Simulation summary

With r2SCAN+rVV10, we obtain for Ca2Sc3Bi4 (space group P21/c) an average volume per atom of 27.4 A^3/atom.

Calculations on C15H14F3N3O3 (space group P-1) with r2SCAN+rVV10 yield an average volume per atom of 9.6 A^3/atom.

With r²SCAN, we obtain for Sc3MgO (space group Cm) an average volume per atom of 18.5 A^3/atom.

Calculations on Hf4V2Al3C3 (space group C2/c) with r²SCAN yield an average volume per atom of 14.8 A^3/atom.

With r2SCAN+rVV10, we obtain for Ra3SeS2 (space group P-3m1) an average volume per atom of 36.9 A^3/atom.

With r²SCAN, we obtain for Li3PrAs2 (space group P-3m1) an average volume per atom of 18.8 A^3/atom.

With r²SCAN, we obtain for Ca2Ag3Au4 (space group Fmmm) an average volume per atom of 20.3 A^3/atom.

With r²SCAN, we obtain for TiMoZn4 (space group F-43m) an average volume per atom of 14.0 A^3/atom.

With r2SCAN+U, we obtain for CuGeO3 (space group Pbam) an average volume per atom of 12.0 A^3/atom. Measurements on CuGeO3 (Pmma) find a volume of 11.98 Å³/atom (diffraction).

With r²SCAN, we obtain for ZrPdAuAl (space group P63mc) an average volume per atom of 17.7 A^3/atom.

With r2SCAN+U+rVV10, we obtain for Cu2MnCl5 (space group Cm) an average volume per atom of 22.9 A^3/atom.

Calculations on Cs2RbIF6 (space group P-1) with r²SCAN yield an average volume per atom of 23.1 A^3/atom.

Calculations on C6H4N4S3 (space group P21/c) with r2SCAN+rVV10 yield an average volume per atom of 13.0 A^3/atom. When it is measured, the volume is 13.61 Å³/atom (150 K, diffraction).

Calculations on BaAgInSe3 (space group P21/m) with r2SCAN+rVV10 yield an average volume per atom of 26.6 A^3/atom.

Calculations on FrKTe4 (space group P4/mmm) with r2SCAN+rVV10 yield an average volume per atom of 40.4 A^3/atom.

Calculations on Zr13Bi3 (space group Amm2) with r²SCAN yield an average volume per atom of 23.6 A^3/atom.

Calculations on Pd8Bi2S (space group Immm) with r²SCAN yield an average volume per atom of 17.1 A^3/atom.

Calculations on Ti2ZnGe3 (space group Amm2) with r²SCAN yield an average volume per atom of 15.7 A^3/atom.

With r2SCAN+rVV10, we obtain for SrSmCuTe3 (space group Cmcm) an average volume per atom of 30.1 A^3/atom.

With r2SCAN+rVV10, we obtain for CaAg2SiTe4 (space group I-42m) an average volume per atom of 32.3 A^3/atom.

With r²SCAN, we obtain for MnNi6Zn5 (space group Cmmm) an average volume per atom of 11.7 A^3/atom.

With r²SCAN, we obtain for Ba2CaPt2 (space group P4/mbm) an average volume per atom of 30.6 A^3/atom.

Calculations on Y6NiTe5 (space group C2/m) with r2SCAN+rVV10 yield an average volume per atom of 28.6 A^3/atom.

With r²SCAN, we obtain for Sr2NiAs2 (space group C2/m) an average volume per atom of 24.4 A^3/atom.